{"compound": "Ni4AgZr", "space_group": "F-43m", "method": "DFT (PBEsol)", "volume [Å³ per atom]": 12.8}
{"compound": "ZnCd4SeTe4", "space_group": "R3m", "method": "DFT (PBEsol)", "lowest optical phonon at the zone centre (negative if imaginary) [cm⁻¹]": 21.62, "mean lattice thermal conductivity at 300 K [W/(m K)]": 4.391, "lattice thermal conductivity across the c axis at 300 K [W/(m K)]": 4.500, "mean lattice thermal conductivity at 300 K with a single isotope of each element [W/(m K)]": 4.463}
{"compound": "TiSiC2", "space_group": "P3m1", "method": "DFT-LDA", "remark": "without LO-TO splitting", "highest zone-center phonon [cm⁻¹]": 730}
{"compound": "ScAgSe2", "space_group": "I-42d", "method": "MS-PBEl", "hole mass (harmonic mean over directions) [m_e]": 1.391}
{"compound": "Hg4Zn2Se5Te", "space_group": "P3m1", "method": "HSE12s", "theoretical band gap [eV]": 0.00}
{"compound": "CsRbLi2Zn2O4", "space_group": "C222", "method": "r²SCAN+D3(BJ)-ATM", "static dielectric constant": 12.1}
{"compound": "CrGe4", "space_group": "Im-3m", "method": "MACE-MPA-0 (machine-learned potential)", "longitudinal speed of sound in a polycrystal [km/s]": 4.689, "transverse speed of sound in a polycrystal [km/s]": 2.724, "elastic Debye temperature [K]": 352.1}
{"compound": "AlGa2PAs2", "space_group": "I-4m2", "method": "PBEsol+D3(BJ)+SOC", "theoretical band gap [eV]": 1.21}
{"compound": "Pt3SrP", "space_group": "I4mm", "method": "MACE-MPA-0 (machine-learned potential)", "bulk modulus [GPa]": 120}
{"compound": "Al4Pd2CaBa", "space_group": "Amm2", "method": "hybrid DFT (HSE06)", "volume [Å³ per atom]": 22.5}
{"compound": "Hf3Ti2In", "space_group": "Cmmm", "system": "at 3 GPa", "method": "PET-MAD-S 1.6 (machine-learned potential)", "volume [Å³ per atom]": 19.7}
{"compound": "CdBaOPo", "space_group": "P6_3mc", "system": "+0.75% equibiaxial strain in (10-10)", "method": "DFT (r2SCAN)", "lowest optical phonon at the zone centre (negative if imaginary) [cm⁻¹]": 28.44}
{"compound": "Zr2Nb2CN", "space_group": "P2/m", "method": "SevenNet-0 (machine-learned potential)", "formation energy [eV per atom]": -0.88}
{"compound": "Nb2Ba2O7", "space_group": "C2/m", "method": "DFT (r2SCAN)", "volume [Å³ per atom]": 20.4}
{"compound": "Ag2YMg", "space_group": "Fm-3m", "method": "DFT (PBEsol)", "phonon-limited resistivity at 300 K [μΩ cm]": 23.7}
{"compound": "delafossite CuAlO2", "space_group": "R-3m", "system": "+0.8% uniaxial strain along [11-20]", "method": "PET-OMat-S (machine-learned potential)", "volume [Å³ per atom]": 10.3, "measured": "unstrained CuAlO2 (R-3m): volume 10.04 Å³/atom (diffraction)"}
{"compound": "RhIrTi4", "space_group": "P4/mmm", "method": "DFT (PBEsol)", "remark": "without LO-TO splitting", "highest zone-center phonon [cm⁻¹]": 355}
{"compound": "Rb2LiTcO4", "space_group": "I-4", "method": "r²SCAN+D3(BJ)", "electron effective mass [electron masses]": 2.00}
{"compound": "Hg2Cd2MgTe5", "space_group": "R3m", "method": "AM05", "volume [Å³ per atom]": 34.7}
{"compound": "Pb2Cd2SeTe3", "space_group": "P3m1", "method": "DFT (PBEsol)", "remark": "without LO-TO splitting", "highest zone-center phonon [cm⁻¹]": 148}
{"compound": "HfZrGa", "space_group": "P63/mmc", "method": "hybrid DFT (HSE06)", "lowest optical phonon at the zone centre (negative if imaginary) [cm⁻¹]": 79.34}
{"compound": "chalcostibite copper antimony disulfide", "system": "-1.5% equibiaxial strain in (001)", "method": "DFT-LDA", "theoretical band gap [eV]": 0.76, "measured": "CuSbS2 (Pnma): band gap 1.5 eV (direct, p-type)"}
{"compound": "In3Zr", "space_group": "I4/mmm", "method": "DFT-LDA", "volume [Å³ per atom]": 20.9}
{"compound": "3R-NbSe2", "space_group": "R3m", "method": "r²SCAN-L", "density of states within about 0.2 eV of the Fermi level [states/eV per atom]": 0.978, "mean Fermi velocity [10⁵ m/s]": 2.184}
{"compound": "Si2CGe", "space_group": "Fmm2", "system": "uniaxial [001] strain of -0.8%", "method": "hybrid DFT (HSE06)", "remark": "without LO-TO splitting", "highest zone-center phonon [cm⁻¹]": 719}
{"compound": "MgSc2SnN4", "space_group": "I-42m", "method": "DFT (r2SCAN)", "static dielectric constant": 10.6}
{"compound": "ZnPd5Ti", "space_group": "P4/mmm", "method": "DFT (r2SCAN)", "volume [Å³ per atom]": 15.5}
{"compound": "Mg4MnSe2Te3", "space_group": "Imm2", "method": "HSEsol", "remark": "not the ground state", "magnetic moment [μB per atom]": 0.50}
{"compound": "AuAgCs2Te2", "space_group": "P-6m2", "method": "DFT (PBEsol)", "formation energy [eV per atom]": -0.64}
{"compound": "cubic tin(II) telluride", "system": "+3% uniaxial deformation along [110], cell otherwise fixed", "method": "DFT (PBEsol)", "remark": "doubtful: the k-mesh, or the interpolation on it, may be too coarse; without LO-TO splitting", "highest zone-center phonon [cm⁻¹]": 24, "measured": "unstrained SnTe (rock salt, Fm-3m): zone-centre TO phonon 3.2 meV (4 K)"}
{"compound": "Sn2Cu5Au", "space_group": "I4/mmm", "method": "MACE-MPA-0 (machine-learned potential)", "remark": "without LO-TO splitting", "highest zone-center phonon [cm⁻¹]": 189}
{"compound": "magnesium tungsten oxide (MgWO4)", "space_group": "I4_1/a", "method": "DFT-LDA", "static dielectric constant": 22.7, "measured": "MgWO4 (P2/c): static permittivity 18 (298 K, component eps11, 5-500 kHz)"}